First-principles data

We ran r²SCAN+D4 on BNH2 (space group P43212, No. 96) (under an applied pressure of 1.5 GPa) and found that its average volume per atom is 8 A^3/atom. Experimentally, BNH2 (P43212) at ambient pressure has a volume of 10.14 Å³/atom (diffraction). We ran HSE03 on MgAuSb (space group P63mc, No. 186) and found that its electronic DOS in a window of about ±0.2 eV centered on the Fermi energy is 0.179 states/eV per atom. When Co2Ge (space group Pnma, No. 62) is calculated with PBEsol, the average volume per atom is 11 A^3/atom. When In2Al2P3Sb (space group R3m, No. 160) (-3% isotropic strain within the (11-20) plane) is calculated with r²SCAN, the unit-cell parameter a is 4.048 Å, the lattice constant c is 39.72 Å, the mass density is 4.295 g/cm3, the mean nearest-neighbour (NN) spacing is 2.434 Å, the d_min(P–first shell) is 2.320 Å and the d_max from P to its first coordination shell is 2.527 Å. When AgPd2Zn (space group Fm-3m, No. 225) is calculated with rMS-RPBEl, the computed bandgap energy is 0.0 eV. We ran SCAN on Tl4Se5Te (space group I4/m, No. 87) and found that its electronic DOS in a window of about ±0.2 eV centered on the Fermi energy is 0.485 states/eV per atom. When Pt3AuZn4 (space group P4/mmm, No. 123) is calculated with BEEF-vdW, the formation energy from the elements is -0.5 eV atom⁻¹. We ran optB88-vdW on HgSnBi2 (space group Pmmn) (remark: doubtful: it includes the strain energy of another functional's geometry) and found that its formation energy from the elements is 0.0 eV atom⁻¹.